| Formula | Symmetry | Case | Functional | Theoretical lowest direct bandgap [eV] | experiment |
|---|---|---|---|---|---|
| B2NAs | P-6m2 | - | HSE06@PBE | 0.783 | - |
| cadmium(II) sulfide | P63/mmc | biaxial ε_∥ = +2%, (11-20) plane | HSE06@PBE | 1.171 | unstrained CdS (P63mc): band gap = 2.58 eV (at 1.3 K) |
| Na3VAs2Cl2 | Fmm2 | - | r2SCAN | 0.773 | - |
| Y2GeSiO7 | Cm | uniaxial [001] strain of +1.5%, laterally clamped | HSE06@PBE | 6.109 | - |
| Ba2LaTaO6 | R-3 | - | RPBE | 3.732 | - |
| wurtzite boron nitride | - | - | HSE06 | 9.954 | BN (hexagonal (layered), P63/mmc): smallest direct gap = 6.42 eV (film, 300 K, photocurrent excitation spectroscopy) |
| LaTaO4 | P2/c | +1% uniaxial strain along [001] | r2SCAN+rVV10 | 4.683 | - |
| ordered In0.5Al0.5As0.5Sb0.5 | Pmm2 | biaxial ε_∥ = +1%, (001) plane | r2SCAN | 0.468 | - |
| LiCuIBr | P3m1 | - | r2SCAN | 2.210 | - |
| calcium zirconium oxide | Pm-3m | same cell size and shape as CaTiO3 | HSE06 | 5.293 | - |
| Sb2SeTe2 | - | two-dimensional crystal, +3% uniaxial strain along the shortest lattice vector | HSE06@PBE | 1.150 | - |
| LiGaS2 | P21 | - | PBEsol | 2.379 | LiGaS2 (Pna21): band gap = 3.93 eV (300 K, optical absorption) |
| ScCdInO4 | R3m | biaxial ε_∥ = -2%, (11-20) plane | PBE | 1.259 | - |
| Sn3Se5S | - | two-dimensional crystal | r2SCAN+rVV10 | 1.530 | - |
| zinc(II) oxide | - | - | PBEsol | 0.681 | band gap = 3.37 eV (wurtzite, bulk) |
| Ga2B2N3As | Pmm2 | at 4 GPa | HSE06@PBE | 1.231 | - |
| PbGeSSe | R3m | same cell size and shape as PbSnSSe | HSE06 | 0.981 | - |
| Mg4PbSiO8 | F-43m | +3% biaxial strain in the (111) plane | HSE06@PBE | 3.052 | - |
| ZrTi3O8 | Immm | +2% biaxial strain in the (001) plane | HSE06 | 3.495 | - |
| MgZn2S3 | P3m1 | - | HSE06@PBE | 3.523 | - |
| MgGa2S2Se2 | C2 | +2.25% (001) biaxial strain, out-of-plane dimension fixed | PBEsol | 2.114 | - |
| GeSi3 | P-4m2 | -1% biaxial strain in the (100) plane | PBEsol | 0.353 | - |
| WMoSe2Te2 | P3m1 | -1% biaxial strain in the (0001) plane | GW (G0W0 from PBE) | 1.619 | - |
| γ-cesium tin tribromide | - | - | HSE06@PBE | 3.398 | - |
| scandium mononitride | P63/mmc | biaxial ε_∥ = +0.75%, (0001) plane | PBE0 | 2.973 | unstrained ScN (rock-salt, Fm-3m): smallest direct gap = 2.1 eV |
| ScCuS2 | P3m1 | -2.4% uniaxial strain along [0001], other dimensions held | GW (G0W0 from LDA) | 2.619 | unstrained ScCuS2 (P3m1): smallest direct gap = 2.3 eV (optical absorption) |
| Ga3ScO6 | R3 | - | PBE0 | 5.591 | - |
| Cu4TiS4 | I-42m | at 20 GPa | HSE03 | 2.551 | - |
| Au2BiScO4 | P-3m1 | +1.5% (0001) biaxial strain, out-of-plane dimension fixed | HSE06 | 3.008 | - |
| ZnPbCl6 | R-3 | - | r2SCAN+D3(BJ) | 1.043 | - |
| rhombohedral BaTiO3 | R3m | - | HSE06 | 4.487 | BaTiO3 (P4mm): smallest direct gap = 3.05 eV (298 K, optical absorption) |
| LaLuTa2O8 | P2 | - | HSE06@PBE | 6.104 | - |